Simulation summary

Task: estimate the PBEsol result for polar o-ZrO₂ co-doped on the cation sublattice with Sc (6.25%) and V (6.25%) (stress-free, one quasi-random Zr28Sc2V2O64 cell) (remark: not checked against measurements).
Answer: a-axis length 5.280 Å, lattice constant b 5.026 Å and c-axis length 5.063 Å

Q: What does PBEsol give for Pd₅AgP (P4/mmm)?
A: The unit cell dimension a is 3.9016 Å and the unit cell dimension c is 6.8472 Å.

Q: What does r²SCAN+rVV10 give for polar o-HfO₂ with 6.25% of the cations replaced by Al, placed by filling adjacent cation planes normal to its b axis in turn, and 1.56% of the O sites vacant for compensation (stress-free, Hf30Al2O63 cell) (remark: not checked against measurements)?
A: The a-axis length is 5.232 Å, the lattice constant b is 5.004 Å and the c-axis length is 5.045 Å.

Q: What does PBEsol give for a (001)-oriented SrTiO₃/BaTiO₃ perovskite superlattice (1 and 1 cation planes in turn, stress-free, space group Cm, pseudocubic axes a ≤ b) (remark: not checked against measurements)?
A: The unit-cell dimension a is 3.943 Å, the lattice parameter b is 3.943 Å, the cell length c is 3.936 Å, the volume per formula unit is 61.20 Å³, the avg. ∠M–X–M (X = anion linking MX₆ octahedra) is 173.8 degrees and the largest cell-angle deviation Δθ_max from 90° is 0.1 degrees.

Task: estimate the r²SCAN+rVV10 result for cubic zinc-blende GaN with 8.33% of the cations substituted by Mg and 8.33% by Si (stress-free, one quasi-random Ga40Mg4Si4N48 cell) (remark: not checked against measurements).
Answer: a-axis length 4.475 Å

Task: estimate the r2SCAN result for PtGa (P2₁3).
Answer: unit cell dimension a 4.920 Å
When it is measured, a = 4.91 Å (FeSi type, X-ray diffraction).

Q: What does r2SCAN give for wurtzite AlN with Mg on 8.33% of the cation sites and Zr on 8.33% of the cation sites ((0001) film at 0% biaxial strain, one quasi-random Al40Mg4Zr4N48 cell) (remark: not checked against measurements)?
A: The a-axis length is 3.178 Å and the c-axis length is 5.012 Å.

Task: estimate the r2SCAN result for rocksalt Al₀.₇₅Sc₀.₂₅N co-doped with 2.08% Mg on the cation sublattice and 2.08% O on the anion sublattice (stress-free, one quasi-random Al35Sc12MgN47O cell) (remark: not checked against measurements).
Answer: a-axis length 4.180 Å

Task: estimate the r2SCAN result for Mg-substituted polar orthorhombic ZrO₂ with Mg on 3.12% of cation sites and 1.56% of the O sites vacant to compensate it ((001) film at +2% biaxial strain, one quasi-random Zr31MgO63 cell) (remark: not checked against measurements).
Answer: a-axis length 5.383 Å, lattice constant b 5.171 Å and c-axis length 5.054 Å

Q: What does r2SCAN give for Nb₆Zn₇ (R3̄m)?
A: The lattice parameter a (hexagonal setting) is 5.048 Å and the c_hex is 27.268 Å.

Task: estimate the HSE06 result for GaN (wurtzite), Zn content 25% and Zr content 25% of cation sites (stress-free, one quasi-random Ga24Zn12Zr12N48 cell) (remark: not checked against measurements).
Answer: a-axis length 3.328 Å and c-axis length 5.208 Å

Task: estimate the LDA result for rock salt AlN with Ge on 6.25% of the cation sites and compensating vacancies on 2.08% of the cation sites (stress-free, one quasi-random Al44Ge3N48 cell) (remark: not checked against measurements).
Answer: a-axis length 4.020 Å

Q: What does LDA give for wurtzite Al₀.₇₅Sc₀.₂₅N alloyed with B at 12.5% of the cation sites (stress-free, one quasi-random Al30Sc12B6N48 cell) (remark: not checked against measurements)?
A: The a-axis length is 3.180 Å and the c-axis length is 4.794 Å.

Task: estimate the r²SCAN+rVV10 result for polar orthorhombic (Pca21) HfO2 with Ba on 3.12% of the cation sites and compensating vacancies on 1.56% of the O sites ((001) film at -2% biaxial strain, one quasi-random Hf31BaO63 cell) (remark: not checked against measurements).
Answer: a-axis length 5.148 Å, lattice constant b 4.919 Å and c-axis length 5.138 Å

Q: What does RPBE give for Si (Fd3̄m) (under a constant hydrostatic pressure of 8 GPa)?
A: The unit cell dimension a is 5.355 Å.

Task: estimate the PBEsol result for rutile-type TiO₂ with 2 substitutional Al on the Ti sublattice and 1 vacancy on the O sublattice per 16-formula-unit cell (lowest arrangement found, (101) film strained 50% of the way to the lattice of SnO2, space group P1, the ideal rutile cell's axes) (remark: not checked against measurements; the rutile cell can't hold a distortion that may lower it; for one orientation of the dopants).
Answer: unit-cell dimension a 4.661 Å, lattice parameter b 4.675 Å, cell length c 2.920 Å, volume per formula unit 31.79 Å³ and largest cell-angle deviation Δθ_max from 90° 2.2 degrees

Task: estimate the PBEsol result for AlN (wurtzite), Ca content 16.7% and Zr content 16.7% of cation sites ((0001) film at +2% biaxial strain, one quasi-random Al32Ca8Zr8N48 cell) (remark: not checked against measurements).
Answer: a-axis length 3.376 Å and c-axis length 5.014 Å

Task: estimate the PBEsol result for As-doped wurtzite Al₀.₆₇Sc₀.₃₃N (4.17% anion substitution) (stress-free, one quasi-random Al32Sc16N46As2 cell) (remark: not checked against measurements).
Answer: a-axis length 3.291 Å and c-axis length 5.070 Å

Q: What does r²SCAN+rVV10 give for sphalerite-type GaN with Yb occupying 33.3% of the cation sublattice (stress-free, one quasi-random Ga32Yb16N48 cell) (remark: not checked against measurements)?
A: The a-axis length is 4.703 Å.

Task: estimate the r2SCAN result for cubic rocksalt (B1) GaN with 8.33% indium substitution on the cation sublattice (stress-free, one quasi-random Ga44In4N48 cell) (remark: not checked against measurements).
Answer: a-axis length 4.261 Å

Task: estimate the r²SCAN+rVV10 result for layered hexagonal (held flat) AlN with Lu on 8.33% of the cation sites (stress-free, one quasi-random Al44Lu4N48 cell) (remark: not checked against measurements).
Answer: a-axis length 3.341 Å and c-axis length 4.212 Å

Q: What does r2SCAN give for VC (Fm-3m) (remark: run without spin, though r2SCAN would give the crystal moments)?
A: The unit cell dimension a is 4.147 Å.
In experiments on it, a = 4.16 Å.

Q: What does r²SCAN+rVV10 give for rock salt GaN with Mg on 4.17% of the cation sites and O on 4.17% of the anion sites (stress-free, one quasi-random Ga46Mg2N46O2 cell) (remark: not checked against measurements)?
A: The a-axis length is 4.213 Å.

Task: estimate the r2SCAN result for orthorhombic MoGe₂ (axes b < a < c).
Answer: unit cell dimension a 6.351 Å, lattice parameter b 3.459 Å and unit cell dimension c 8.576 Å
Measurements on it find a = 6.343, b = 3.451, c = 8.582 Å (diffraction, on the paper's own axes).